Computed values

Experimentally, BN (hexagonal (hBN), P63/mmc) has an optical gap of 5.9 eV (electron energy loss spectroscopy). an optimally tuned hybrid predicts that boron nitride (No. 136) has a theoretical band gap of 6.96 eV. DFT-r2SCAN predicts that V9CN8 (No. 187) (spin-orbit: if heavy) has a phonon-limited resistivity at 300 K along the best direction in r2SCAN, with any correction for spin-orbit coupling of 23.09 μΩ cm, a ratio of the highest to the lowest resistivity by direction in r2SCAN, with any correction for spin-orbit coupling of 1.40, a phonon-limited resistivity at 77 K by Ziman's formula in r2SCAN, with any correction for spin-orbit coupling of 0.66 μΩ cm, a rise of the phonon-limited resistivity with temperature at 300 K of 0.554 % per K, a Drude lifetime of the electrons at 300 K in r2SCAN, with any correction for spin-orbit coupling of 25.5 fs and a plasma energy in r2SCAN, with any correction for spin-orbit coupling of 2.74 eV. DFT-r2SCAN predicts that Y2Zr3N6 (No. 12) has a theoretical Kane energy of the transition across the least direct gap of 0.00 eV. DFT-HSE06 predicts that chalcopyrite ZnGeSb2 (I-42d) has a theoretical least direct gap of 0.49 eV and a density of 5.53 g/cm³. r2SCAN+rVV10 predicts that Cs2AlRe(CN)6 (No. 225) has an energy of formation of -0.46 eV/atom. Experiment gives Ba2TiO4 (P21/c) a volume of 17.65 Å³/atom (diffraction). DFT-r2SCAN gives Ba2TiO4 (Fmm2) a volume of 15.4 Å³/atom. r2SCAN+U predicts that Al2VO5 (No. 63) (remark: the magnetic order is undecided) has a largest atomic moment of 0.79 μB, a magnetisation of 0.15 T and a lead of parallel spins over the best other order of 0.0 meV per magnetic atom. TASK gives Li4Al3NbO8 (No. 160) a theoretical band gap of 2.50 eV. DFT-r2SCAN gives Ti4VC4 (I4/m) a largest atomic moment of 0.73 μB, a magnetisation of 0.00 T, a size of the spin polarisation at Fermi level of 0.00 % and a lead of parallel spins over the best other order of -13 meV per magnetic atom. r2SCAN with independent particles and HSE06's gap, at 589 nm predicts that Tl4CdNb2O8 (No. 2) has a birefringence at 589 nm, if that lies below the direct gap of 0.027 and a refractive index at 589 nm, if that lies below the direct gap of 2.18. r2SCAN with the coupling to phonons predicts that ScBe2B (Cmcm) (spin-orbit: if heavy) has a Sommerfeld coefficient γ in r2SCAN, with any correction for spin-orbit coupling of 4.62 mJ/(mol K²). DFT-r2SCAN gives K2TiTeO6 (No. 225) a net moment of 0.00 μB/atom. r2SCAN+rVV10 predicts that Ga2GeSe (I-42d) has an energy of formation of -0.34 eV/atom. r2SCAN+rVV10 predicts that ordered Na0.5Li0.5Te3 (No. 156) has a density of 5.64 g/cm³, an energy above competing phases of 21 meV/atom, a cohesive energy of 2.66 eV/atom and a states at Fermi level of 0.35 per eV per atom. Meep, on r2SCAN with the gap of HSE06 predicts that CaAuTiNbO6 (R3) has an efficiency of a flat lens's zone at 633 nm of 58 %. the Boltzmann equation for a metal (r2SCAN, scaled by Ziman's formula, with PBEsol's spin-orbit correction) gives Zr2WN2 (No. 129) (spin-orbit: if heavy) a phonon-limited resistivity at 77 K by Ziman's formula in r2SCAN, with any correction for spin-orbit coupling of 1.32 μΩ cm. r2SCAN+D4 predicts that Ge2SiAs (R-3m) has a lattice thermal conductivity along a at 300 K by the Boltzmann equation in r2SCAN of 46.29 W/(m K), a lattice thermal conductivity along b at 300 K by the Boltzmann equation in r2SCAN of 46.29 W/(m K), a lattice thermal conductivity along c at 300 K by the Boltzmann equation in r2SCAN of 3.64 W/(m K), a share of the heat-carrying phonons' scattering that is by four-phonon collisions at 300 K by the Boltzmann equation in r2SCAN of 8.0 %, a free path beyond which half of the heat is carried at 300 K by the Boltzmann equation in r2SCAN of 131.8 nm and a mean lattice thermal conductivity with one isotope of each element at 300 K by the Boltzmann equation in r2SCAN of 34.77 W/(m K). a fit to the RPA's screening (on r2SCAN's bands) gives PbBi12O20 sillenite an inverse range of the screening of 1.28 Å⁻¹. r2SCAN, from the optical spectrum gives SmRhIn (No. 189) a plasma energy of the free electrons of 3.43 eV. DFT-r2SCAN gives the (100) zinc tin phosphide surface (No. 33) a surface energy of 0.75 J/m2. an independent-particle absorption spectrum (r2SCAN, shifted to HSE06's gap) gives Ga2Ti6O13 (No. 12) a theoretical height of the onset of absorption above the band gap of 0.13 eV, a birefringence at 589 nm of 0.055 and a refractive index at 589 nm of 2.44. r2SCAN+D4 predicts that Li7I8 (No. 8) has a theoretical band gap of 1.85 eV. DFT-HSE06 predicts that LiAgIn2Te4 (No. 7) has a theoretical least direct gap of 1.67 eV. r2SCAN+rVV10 predicts that BaGeSe2 (Cc) has a net moment of 0.00 μB/atom.